DFT results

Task: estimate the PBE0 result for delta-aluminum oxyhydroxide (Pmn2$_1$, #31).
Answer: a-axis lattice constant 2.829 Å, cell length b 4.231 Å and c-axis length 4.715 Å
As measured, it has a = 2.832, b = 4.224, c = 4.713 Å (diffraction, on the paper's own axes).

Task: estimate the RPBE result for cubic cesium silver bismuth bromide.
Answer: bulk modulus B$_0$ 14 GPa
Measurements on it find a bulk modulus of 27.3 GPa.